Au1 Cu1 Ga4 in Pmn21 / PBE+D4 (remark: doubtful: the average over energy may be far from the value at the Fermi level itself, and can even change the other way) / density of states within about 0.4 eV of the Fermi energy 0.304 states/eV per atom
Al3 Nb3 Ru2 in Pmm2 / PBE / cell volume per atom 16 Å³/atom
Br5 Cl1 In6 in C2/m / PBEsol / E_f -0.7 eV per atom
Ba1 Nb2 O6 Sr1 in P4/mmm / r2SCAN / density of states within about 0.2 eV of the Fermi energy 0.242 states/eV per atom
O6 Ti2 Zr1 in C222, under 1.5 GPa / r2SCAN / lattice parameter a 5.733 Å / b-axis length 10.27 Å / c 6.426 Å / ρ_calc 2.485 g/cm3 / mean nearest-neighbour distance 1.817 Å / mean Ti-site bond distance (CN = 4) 1.801 Å [measured: O6 Ti2 Zr1 (srilankite, Pbcn) at ambient pressure: density 4.77 g/cm³]
In6 O12 W1 in R-3, +3% equibiaxial strain in (0001) / PBEsol / cell volume per atom 13 Å³/atom [measured: unstrained In6 O12 W1 (R-3): volume 12.19 Å³/atom (diffraction)]
Mo1 O1 S3 W1 in P1 / PBEsol / computed electronic band gap 0.0 eV
Al2 As2 Bi1 In2 Sb1 in Pmm2 / PBE / cell volume per atom 30 Å³/atom
Cl4 Cu1 Sb1 in P2/m / LDA / ρ_calc 4.056 g/cm3 / mean nearest-neighbour distance 2.463 Å / lattice parameter a 5.884 Å / b-axis length 3.700 Å / c 6.159 Å / cell angle beta (conventional cell) 92.76 °
Sr2Ru2N3F3 in Fmm2 / PBE / density of states within about 0.2 eV of the Fermi energy 0.188 states/eV per atom
lithiophilite (LiMnPO4), -1.2% equibiaxial strain in (001) / PBE / computed electronic band gap 2.1 eV
ordered Hf0.75Ti0.25S2, 2D slab, under an in-plane biaxial strain of +2% / PBEsol / strain-induced change in total energy 8.547 meV atom⁻¹ / mean in-plane 2D stress (positive = tensile) 1.810 N/m
Cl1 In4 S1 Se2 in Cm / PBE / cell volume per atom 29 Å³/atom
fluorite CdF2 in Fm-3m / PBE / lattice parameter a 5.491 Å / ρ_calc 6.033 g/cm3 / mean nearest-neighbour distance 2.378 Å / shortest bond length from Cd to its first coordination sphere 2.378 Å / longest Cd–neighbour distance in the first coordination sphere 2.378 Å [measured: a = 5.4 Å (fluorite, 298 K), density 6.33 g/cm³ (298 K)]
FeNiB2 in Imma / LDA / magnetic moment per atom 0.2 μ_B/atom
Bi2 S3 in Pnma, -2% [010] uniaxial strain / LDA / harmonic mean of the directional hole effective masses 1.406 mₑ
S in P3221 / PBE0 / computed electronic band gap 3.7 eV [measured: S (Fddd): band gap 2.65 eV (direct)]
Al2 Cu1 in P-3m1, using the NiAl2 cell parameters / PET-OMat-S (machine-learned potential) (remark: without LO-TO splitting) / highest phonon wavenumber at q = 0 (without LO–TO splitting) 394 cm^-1
Ga1 N3 Sc2 in I4/mmm / r2SCAN / C13 139.6 GPa / C33 369.7 GPa / C44 164.2 GPa / isotropic Poisson ratio (VRH) 0.217 / v_L (polycrystal) 8.892 km/s / v_t (polycrystal) 5.347 km/s
rhombohedral BaTiO3, +3% equibiaxial strain in (0001) / PBE / computed lowest direct bandgap 3.247 eV [measured: unstrained BaTiO3 (tetragonal, P4mm): smallest direct gap 3.05 eV (single crystal, 298 K, from k^2 extrapolation, optical absorption edge)]
ordered Mg0.5Zn0.5O in Cm, +3% equibiaxial strain in (001) / PBE+D3(BJ) / harmonic mean of the directional hole effective masses 0.816 mₑ
In3GaN2As2 in R3m / SevenNet-l3i5 (machine-learned potential) / C44 18.21 GPa / isotropic Poisson ratio (VRH) 0.369 / empirically estimated Vickers hardness 3.205 GPa / v_L (polycrystal) 4.144 km/s / v_t (polycrystal) 1.888 km/s / Debye temperature from elastic constants 231.0 K
rock-salt ScN, +3% equibiaxial strain in (111) / LDA (remark: without LO-TO splitting) / highest phonon wavenumber at q = 0 (without LO–TO splitting) 280 cm^-1 [measured: ScN (Fm-3m): highest zone-centre phonon 340.7 cm⁻¹ (film, spectroscopic ellipsometry)]
TiTaC2 in R-3m, +1.5% biaxial strain in the (0001) plane / PBEsol / lattice parameter a 3.144 Å / c 14.97 Å / ρ_calc 9.828 g/cm3 / mean nearest-neighbour distance 2.197 Å / shortest bond length from Ti to its first coordination sphere 2.192 Å / longest Ti–neighbour distance in the first coordination sphere 2.192 Å
C1 N2 Ta1 W2 in Amm2 / LDA / density of states within about 0.2 eV of the Fermi energy 0.321 states/eV per atom
Bi1 Sb1 Se4 Tl2 in C2/m / CHGNet 0.3.0 (machine-learned potential) / cell volume per atom 30 Å³/atom
As1 Bi1 S1 Te2 in R3m / PBE+D3(BJ) / E_f -0.2 eV per atom
O2 Ti1 in P42/nmc / PBE0 / computed lowest direct bandgap 4.846 eV [measured: O2 Ti1 (anatase, I41/amd): smallest direct gap 3.5 eV]
Cr1 Cu1 O2 in C2/m, +1% equibiaxial strain in (001) / r2SCAN / magnetic moment per atom 0.0 μ_B/atom
alpha-cristobalite SiO2 in P41212, +1% biaxial strain in the (100) plane / non-SCC DFTB (tight binding) / cell volume per atom 14 Å³/atom [measured: unstrained SiO2 (P41212): volume 14.36 Å³/atom (301 K, diffraction)]
C1 Co4 N1 Ni4 in P4/mmm / PBEsol / ρ_calc 8.232 g/cm3 / mean nearest-neighbour distance 1.986 Å / lattice parameter a 3.682 Å / c 7.387 Å / mean Ni-site bond distance (CN = 2) 1.844 Å
ordered W0.375Mo0.625N in P-6m2 / MACE-MPA-0 (machine-learned potential) (remark: without LO-TO splitting) / highest phonon wavenumber at q = 0 (without LO–TO splitting) 617 cm^-1